Computed values

- Pb₂CdSn₂S₅ [No. 166], biaxially strained by +1.5% in the (0001) plane: DFT-HSE06 theoretical smallest direct gap 0.670 eV
- cadmium diphosphide [No. 98]: revPBE0 theoretical smallest direct gap 2.897 eV [expt.: CdP2 (P43212): band gap 2.02 eV (single crystal, 293 K)]
- Sr₂ZnO₂Br₂ [No. 12]: DFT-r2SCAN theoretical smallest direct gap 4.424 eV
- copper zinc silicon sulfide [No. 7], biaxially strained by +0.75% in the (001) plane: DFT-HSE06 theoretical smallest direct gap 3.036 eV [expt.: unstrained Cu2ZnSiS4 (wurtz-stannite, Pmn21): smallest direct gap 3.32 eV (300 K)]
- InGa₂P₂Sb [No. 44], under uniaxial strain of -2.25% in the [010] direction, other dimensions fixed: PBEsol+D3(BJ) theoretical smallest direct gap 0.237 eV
- W2AlGaS8 [Cm], +2.25% shear strain between [010] and [100]: TM (remark: doubtful: the gap is so narrow that the bands may be crossed or inverted) theoretical smallest direct gap 0.523 eV
- RbBiS₂ [No. 166]: B3LYP theoretical smallest direct gap 2.869 eV
- In₂Ga₂AlAs₅ [No. 160]: DFT-HSE06 theoretical smallest direct gap 0.734 eV
- Ag2CaSnCl6 [R3]: PBE0 theoretical smallest direct gap 5.194 eV, shear modulus (Hill average) 7.01 GPa, Young's modulus (Hill average) 19.49 GPa, elastic constant C11 40.33 GPa, elastic constant C12 25.89 GPa, elastic constant C13 25.10 GPa
- ScSeF [No. 12], biaxially strained by +0.75% in the (001) plane: HSE06+D3 theoretical smallest direct gap 2.717 eV, energy relative to the unstrained cell 0.643 meV/atom, mean in-plane stress, positive in tension 0.911 GPa
- InGaAl₂P₄ [No. 115]: DFT-HSE06 theoretical smallest direct gap 2.395 eV
- LaAuO₂ [No. 166], biaxially strained by +1.5% in the (0001) plane: DFT-HSE06 theoretical smallest direct gap 3.739 eV, energy relative to the unstrained cell 4.400 meV/atom, mean in-plane stress, positive in tension 2.392 GPa
- strontium thioaluminate [No. 97]: r2SCANh theoretical smallest direct gap 5.048 eV
- BN [F-43m], +2.4% uniaxial strain along [001]: HISS theoretical smallest direct gap 11.46 eV, energy relative to the unstrained cell 8.341 meV/atom, uniaxial stress, positive in tension 19.48 GPa [expt.: BN (hexagonal (layered), P63/mmc): smallest direct gap 6.42 eV (film, 300 K, photocurrent excitation spectroscopy)]
- Mg₂Hf₂GeO₈ [No. 5]: DFT-HSE06 theoretical smallest direct gap 5.479 eV
- In2Ga2BN5 [I-4m2]: DFT-HSE06 theoretical smallest direct gap 1.916 eV, hole mass (harmonic mean over directions) 0.380 m_e